Simulation summary

rock-salt BaS (space group Fm-3m, No. 225) by MACE-MPA-0 (machine-learned potential) (remark: without LO-TO splitting) → top optical phonon 139 cm-1; vs observed: highest zone-centre phonon 150 cm⁻¹ (infrared reflection TO mode)
TaNb2P3 (space group C2/m, No. 12) by PET-OMat-S (machine-learned potential) (remark: without LO-TO splitting) → top optical phonon 399 cm-1
SrCuOS (space group Pmmm, No. 47) by DFT-PBEsol (remark: without LO-TO splitting) → top optical phonon 444 cm-1
SnPtS4 (space group P2/m, No. 10), P = 4 GPa by PET-OMat-S+D3(BJ) (machine-learned potential) (remark: without LO-TO splitting) → top optical phonon 350 cm-1
CsPbIClBr (space group Pmmm, No. 47) by DFT-PBEsol (remark: without LO-TO splitting) → top optical phonon 118 cm-1
BiPb2TaO6 (space group Fm-3m, No. 225) by SevenNet-0 (machine-learned potential) (remark: without LO-TO splitting) → top optical phonon 774 cm-1
MoSSe (space group P63mc, No. 186), under biaxial strain of +2.4% in the (0001) plane by GFN1-xTB (tight binding) (remark: doubtful: it relaxed to a cell whose proportions differ from the given one's by over 8%; without LO-TO splitting) → top optical phonon 354 cm-1; vs observed: MoSSe (Janus 2H-type monolayer, P3m1): highest zone-centre phonon 444 cm⁻¹ (monolayer, 10 K, Raman)
MgZnGe2O6 (space group R3, No. 146) by r2SCAN+rVV10 (remark: without LO-TO splitting) → top optical phonon 716 cm-1
HfSSe, ultrathin sheet by DFT-PBE (remark: without LO-TO splitting) → top optical phonon 302 cm-1
Rb2InGaSe4 (space group I-42m) by DFT (LDA) (remark: without LO-TO splitting) → top optical phonon 254 cm-1
orthorhombic HgO, +1.5% shear deformation between [001] and [100] by PBE+D3(BJ) (remark: without LO-TO splitting) → top optical phonon 559 cm-1
Mn2FeCo (space group Pmm2) by DFT-PBE (remark: doubtful; without LO-TO splitting) → top optical phonon 313 cm-1